- Na2Sn2Se3 (space group C2/c): r²SCAN+rVV10 volume 27.5 Å^3/atom
- La₅HgTe₄ (lanthanum mercury telluride) (space group I4/m): r²SCAN+rVV10 volume 33.6 Å^3/atom
- Ca₃InN₃ (calcium indium nitride) (space group P6₃/m): r2SCAN volume 17.2 Å^3/atom
- TiMoN₂ (titanium molybdenum nitride) (space group P6₃/mmc): HSE06 volume 9.5 Å^3/atom
- La₂WO₄(TeO₃)₂ (space group C2/c): r²SCAN+rVV10 volume 14.5 Å^3/atom
- NdYTe2 (space group R3m): r²SCAN+rVV10 volume 30.4 Å^3/atom
- Ca₃Fe₂Zr₂SiO₁₂ (space group I4₁/acd): r²SCAN+U volume 12.6 Å^3/atom
- Cu₃InSb₂ (copper indium antimonide) (space group Cmcm): r²SCAN+rVV10 volume 18.6 Å^3/atom
- InF₃ (indium fluoride) (space group R-3c), non-spin-polarized: r2SCAN volume 14.8 Å^3/atom [lab value: InF3 (R-3c): volume = 15.19 Å³/atom (diffraction)]
- Ag-Zn-Al compound AgZn₂Al (space group Pmm2): r2SCAN volume 15.3 Å^3/atom
- MgCd₂Se₂S (space group Cmc2₁): r2SCAN volume 26.7 Å^3/atom
- Hf2MoIn (space group Fm-3m): r2SCAN volume 19.7 Å^3/atom
- Zr-Ni-Zn compound Zr₄NiZn (space group I422): r2SCAN volume 19.1 Å^3/atom
- Lu₂PdO₄ (lutetium palladium oxide) (space group Cmce): r2SCAN volume 12.7 Å^3/atom
- Y₁₇Zr₆TiO₃₆ (yttrium zirconium titanium oxide) (space group P1): r2SCAN volume 14.3 Å^3/atom
- La24In7SbO48 (space group Cm): r²SCANh volume 16.5 Å^3/atom